ZnHgSiSe₄ (No. 82); GGA-PBEsol; V/N: 24.3 Å^3/atom
ordered GaAs₀.₅P₀.₅ (No. 11), 2/2 SL; PET-OMAD-S (machine-learned potential); V/N: 21.5 Å^3/atom
lithium copper titanium sulfide Li₂Cu₂TiS₄ (No. 121), 1/1 SL; GGA-PBE; V/N: 18.6 Å^3/atom
InGaPAs (Pmm2), 3 + 3 superlattice; GFN1-xTB (tight binding); V/N: 24.6 Å^3/atom
lanthanum palladium gallium antimonide LaPd₂GaSb (No. 28), 2/2 SL; GGA-PBE; V/N: 21.6 Å^3/atom
In2PSb (P-4m2); PET-OMat-S (machine-learned potential); V/N: 31.3 Å^3/atom
zinc-blende gallium nitride; r²SCAN; V/N: 11.4 Å^3/atom [experiment: GaN (P63mc): volume 11.52 Å³/atom (diffraction)]
mercury lead magnesium selenide HgPbMg₂Se₄ (No. 156), 1/1 SL; r²SCAN; V/N: 30.0 Å^3/atom
platinum nickel palladium germanide Pt₂NiPdGe₄ (No. 6), 1/1 SL; GGA-PBE; V/N: 16.0 Å^3/atom
hcp Li (P63/mmc); LAK; V/N: 21.0 Å^3/atom [experiment: volume 21.34 Å³/atom (78 K, diffraction)]
CdHgS2 (P3m1); GGA-PBEsol; V/N: 25.1 Å^3/atom
Au₂NaKRb₄O₂ (No. 123), 1/1 SL; PBEsol+D3(BJ); V/N: 27.5 Å^3/atom
MgZnSi2O6 (P2/m), 2 + 2 superlattice; rigid-ion Morse (force field); V/N: 10.8 Å^3/atom
yttrium aluminum germanide YAl₂Ge₂ (No. 164); PET-OMat-S (machine-learned potential); V/N: 21.1 Å^3/atom [experiment: volume 20.52 Å³/atom (diffraction)]
HfTiCN (P3m1), 1 + 1 superlattice; LDA; V/N: 10.6 Å^3/atom
Na6BiP (P-6m2), 3 + 3 superlattice; PET-OMat-S (machine-learned potential); V/N: 27.9 Å^3/atom